First-principles data

crystal  symmetry  case  observed  method  remark  result
Ti3NbSi2Ge2  Pmmm  -  -  r2SCAN+rVV10  -  density of states within about 0.2 eV of the Fermi energy 0.530 states/eV per atom
lanthanum iron telluride LaFeTe3  Pm-3m  -  -  AM05  -  density of states within about 0.2 eV of the Fermi energy 1.398 states/eV per atom; spin polarization near the Fermi level -66.24 %; highest spin moment of any atom 2.469 Bohr magnetons
niobium oxide NbO2  -  freestanding sheet  -  DFT-PBE  -  density of states within about 0.2 eV of the Fermi energy 0.774 states/eV per atom
tetragonal ZrAl3  -  at 7.5 GPa  ZrAl3 (I4/mmm) at ambient pressure: melting point 1580 °C  DFT-r2SCAN  -  density of states within about 0.2 eV of the Fermi energy 0.246 states/eV per atom; melting temperature T_m 2247 K
Ni6AlGe  P4/mmm  +1.2% shear strain between [001] and [110]  -  DFT-PBE  -  density of states within about 0.2 eV of the Fermi energy 0.828 states/eV per atom; spin polarization near the Fermi level -39.65 %; highest spin moment of any atom 0.190 Bohr magnetons; strain energy per atom 0.584 meV per atom; tangential stress 1.377 GPa
intermetallic NiFe  R-3m  uniaxial [0001] strain of +0.5%  unstrained NiFe (alloy, Fm-3m): ordered moment 2.6 μB (for Fe, neutron diffuse scattering)  DFT-PBE  -  density of states within about 0.2 eV of the Fermi energy 0.824 states/eV per atom; mean Fermi speed 3.766 10⁵ m/s; spin polarization near the Fermi level -58.64 %; highest spin moment of any atom 2.568 Bohr magnetons
intermetallic LuYZrTa  Pmm2  (001) plane strained biaxially by -2.25%, remaining dimensions unchanged  -  DFT-r2SCAN  -  density of states within about 0.2 eV of the Fermi energy 0.967 states/eV per atom; mean Fermi speed 2.666 10⁵ m/s; strain energy per atom 16.14 meV per atom; mean in-plane stress (negative in compression) -4.499 GPa
CuSbF2I2  P4mm  -  -  DFT (LDA)  -  density of states within about 0.2 eV of the Fermi energy 0.097 states/eV per atom
intermetallic MnCoPtNi  Pmm2  (100) plane strained biaxially by +1%, remaining dimensions unchanged  -  DFT-PBEsol  -  density of states within about 0.2 eV of the Fermi energy 1.045 states/eV per atom; mean Fermi speed 2.449 10⁵ m/s; spin polarization near the Fermi level -21.33 %; highest spin moment of any atom 3.271 Bohr magnetons; strain energy per atom 3.091 meV per atom; mean in-plane stress (negative in compression) 4.631 GPa
beta-Sn  I41/amd  -  -  MS2  -  density of states within about 0.2 eV of the Fermi energy 0.449 states/eV per atom; mean Fermi speed 13.22 10⁵ m/s
K2AgF4  I4/mmm  +1.5% biaxial strain in the (110) plane, other dimensions held  -  DFT-r2SCAN  -  density of states within about 0.2 eV of the Fermi energy 0.371 states/eV per atom; strain energy per atom 1.666 meV per atom; mean in-plane stress (negative in compression) 1.458 GPa
platinum palladium silicide PtPdSi2  Pmn21  biaxially strained by -1% in the (010) plane  -  TPSS  -  density of states within about 0.2 eV of the Fermi energy 0.268 states/eV per atom
alpha-SnO  -  biaxially strained by -1.6% in the (001) plane  -  PBE+D3(BJ)  -  density of states within about 0.2 eV of the Fermi energy 0.059 states/eV per atom; strain energy per atom 5.224 meV per atom; mean in-plane stress (negative in compression) -2.794 GPa
Cd2Ta3  P4/mbm  -  -  DFT-r2SCAN  -  density of states within about 0.2 eV of the Fermi energy 0.686 states/eV per atom
AuSbPBr  P3m1  at 2 GPa  -  r2SCAN+D4  -  density of states within about 0.2 eV of the Fermi energy 0.340 states/eV per atom
hafnium titanium selenide Hf2TiSe6  P-3m1  -  -  rev-vdW-DF2  -  density of states within about 0.2 eV of the Fermi energy 0.157 states/eV per atom
Au4PbGeP4  Amm2  +2.25% biaxial strain in the (010) plane, other dimensions held  -  DFT-PBE  -  density of states within about 0.2 eV of the Fermi energy 0.364 states/eV per atom; strain energy per atom 15.78 meV per atom; mean in-plane stress (negative in compression) 5.106 GPa
PbZnSeTe  Pmm2  on the lattice of CdZnSeTe  -  PBE+D3(BJ)  -  density of states within about 0.2 eV of the Fermi energy 0.236 states/eV per atom; mean Fermi speed 6.172 10⁵ m/s
GeIn2S2Te2  -  freestanding sheet  -  DFT-PBE  -  density of states within about 0.2 eV of the Fermi energy 0.252 states/eV per atom
indium lithium oxide InLiO  P4/mmm  -  -  PBEsol+SOC  -  density of states within about 0.2 eV of the Fermi energy 0.151 states/eV per atom; mean Fermi speed 7.709 10⁵ m/s
Pd2Ni2GeSi3  Pm  -  -  DFT-PBE  -  density of states within about 0.2 eV of the Fermi energy 0.327 states/eV per atom
NbSSe  -  freestanding sheet  -  DFT-PBEsol  -  density of states within about 0.2 eV of the Fermi energy 0.773 states/eV per atom
intermetallic TmFe2In  Fm-3m  -  -  PBE+U  -  density of states within about 0.2 eV of the Fermi energy 2.532 states/eV per atom; mean Fermi speed 1.311 10⁵ m/s; spin polarization near the Fermi level -79.74 %; highest spin moment of any atom 2.386 Bohr magnetons
SrGeS3  R32  -  -  PW91  doubtful  density of states within about 0.2 eV of the Fermi energy 0.081 states/eV per atom
titanium nickel silicide TiNiSi2  P4/mmm  uniaxial [001] strain of +2%  -  TPSS  -  density of states within about 0.2 eV of the Fermi energy 0.483 states/eV per atom
zirconium scandium nitride Zr3ScN  Pm-3m  at 1.5 GPa  -  SCAN  -  density of states within about 0.2 eV of the Fermi energy 0.840 states/eV per atom
NiAuSn8  C222  +3% biaxial strain in the (001) plane  -  LDA (VWN)  -  density of states within about 0.2 eV of the Fermi energy 0.480 states/eV per atom
NbSnTe4  P2/m  -  -  DFT-r2SCAN  -  density of states within about 0.2 eV of the Fermi energy 0.426 states/eV per atom
intermetallic Cu2AuAl  F-43m  same cell size and shape as Cu2AuSn  -  WC  -  density of states within about 0.2 eV of the Fermi energy 0.290 states/eV per atom; mean Fermi speed 11.81 10⁵ m/s
intermetallic Fe2CoNi  P-6m2  -  -  SCAN  -  density of states within about 0.2 eV of the Fermi energy 0.984 states/eV per atom; mean Fermi speed 2.639 10⁵ m/s; spin polarization near the Fermi level -73.37 %; highest spin moment of any atom 2.671 Bohr magnetons
Li3Ag3PAs  P3m1  uniaxial [0001] strain of -0.5%  -  DFT-PBE  -  density of states within about 0.2 eV of the Fermi energy 0.040 states/eV per atom
Co2Cu  P-3m1  -1.5% biaxial strain in the (0001) plane  -  DFT-PBEsol  -  density of states within about 0.2 eV of the Fermi energy 0.765 states/eV per atom; mean Fermi speed 3.652 10⁵ m/s; spin polarization near the Fermi level -56.19 %; highest spin moment of any atom 1.547 Bohr magnetons; strain energy per atom 7.501 meV per atom; mean in-plane stress (negative in compression) -7.537 GPa